* Ag3AuTe2 (R32): vdW-DF3-opt2 volume 28.6 Å^3/atom [experimental value: Ag3AuTe2 (I4132): volume = 23.30 Å³/atom (diffraction)]
* Ba4SrTe5 (R-3m): r2SCAN meta-GGA unit-cell parameter a 4.943 angstrom, lattice parameter c 60.59 angstrom, calculated density 4.955 g/cm3, ⟨dNN⟩ 3.485 angstrom
* PtZrS3Te (P3m1, no. 156): r2SCAN+rVV10 calculated density 6.225 g/cm3, ⟨dNN⟩ 2.531 angstrom, unit-cell parameter a 3.653 angstrom, lattice parameter c 11.78 angstrom, mean distance between the zirconium site and the 3 closest atoms 2.524 angstrom
* I2Br (C2, no. 5), +3% [010] uniaxial strain, lateral dimensions fixed: vdW-DF-C09 (remark: without LO-TO splitting) highest optical phonon frequency at Γ 170 cm^-1
* ordered Ga0.75Al0.25N (R3m, no. 160), +1.6% axial strain in the [11-20] direction: HSE06 hybrid DFT unit-cell parameter a 3.156 angstrom, lattice parameter c 30.87 angstrom, calculated density 5.407 g/cm3, ⟨dNN⟩ 1.923 angstrom, minimum first-shell distance around Ga 1.939 angstrom, maximum distance from Ga to its first-shell neighbors 1.960 angstrom
* indium arsenate (I-4, no. 82): SevenNet-0 (machine-learned potential) (remark: without LO-TO splitting) highest optical phonon frequency at Γ 832 cm^-1
* Ta2NbCN2 (Imm2): DFT-LDA D(E) averaged from about 0.4 eV below to about 0.4 eV above EF 0.253 states/eV per atom
* SnInAuZr (Pmmm, no. 47): r2SCAN meta-GGA D(E) averaged from about 0.2 eV below to about 0.2 eV above EF 0.378 states/eV per atom, average electron speed at the Fermi level 6.381 10⁵ m/s, unscreened plasma energy averaged over polarisation directions 5.298 eV, ρ × λ (directional average) 14.30 10⁻¹⁶ Ω m²
* Ir2PdSi2 (P-3m1, no. 164): PET-MAD-S 1.6 (machine-learned potential) volume 14.4 Å^3/atom
* Al2Sc5N7 (R-3m, no. 166): PET-OMAD-S (machine-learned potential) VRH shear modulus G 151.0 GPa, VRH-averaged elastic modulus E 368.3 GPa, C11 437.9 GPa, C12 117.2 GPa, C13 102.4 GPa, C33 450.1 GPa
* AlSc2F9 (P-3m1, no. 164), under biaxial strain of -1.6% in the (0001) plane: r2SCAN+D3(BJ)-ATM computed band-gap energy 7.22 eV
* AlGaIn3N5 (Cm, no. 8): PET-OMat-S+D3(BJ) (machine-learned potential) volume 13.6 Å^3/atom
* Ga2B4As3Bi3 (P3m1, no. 156): MACE-MPA-0 (machine-learned potential) (remark: without LO-TO splitting) highest optical phonon frequency at Γ 463 cm^-1
* Cd3PbSe3Te (Pmm2, no. 25), under biaxial strain of +3% in the (010) plane: optPBE-vdW computed band-gap energy 1.05 eV
* selenium (P3_221, no. 154): HSE06+D3 computed band-gap energy 2.29 eV [experimental value: Se (grey (trigonal), P3121): band gap = 1.8 eV]
* AlMoGe (P3_212, no. 153): r2SCAN meta-GGA (remark: without LO-TO splitting) highest optical phonon frequency at Γ 365 cm^-1
* MnCrAlB2 (C2/m): WC (remark: doubtful: it includes the strain energy of another functional's geometry) enthalpy of formation -0.52 eV atom⁻¹
* MgSnN2 (I-42d): PET-OMAD-S (machine-learned potential) volume 14.0 Å^3/atom
* ZnCd3Ca (I4mm, no. 107): r2SCAN meta-GGA (remark: doubtful) ħω_p,c 7.069 eV
* Nb4VN5 (Amm2): DFT (PBEsol) enthalpy of formation -1.30 eV atom⁻¹
* Zn2Hg2MgSe5 (I-4m2, no. 119): TASK electron effective mass m* 0.14 m_0
* PbCuSeTe (Pmn2_1, no. 31): rVV10 computed band-gap energy 0.00 eV
* SrMg2PAs (P3m1): PET-OMat-S (machine-learned potential) bulk elastic modulus 50 GPa
* ZnNi2V (P4/mmm, no. 123), using the VRu2Zn cell parameters: r2SCAN meta-GGA ⟨dNN⟩ 2.573 angstrom, mean distance between the nickel site and the 14 closest atoms 2.757 angstrom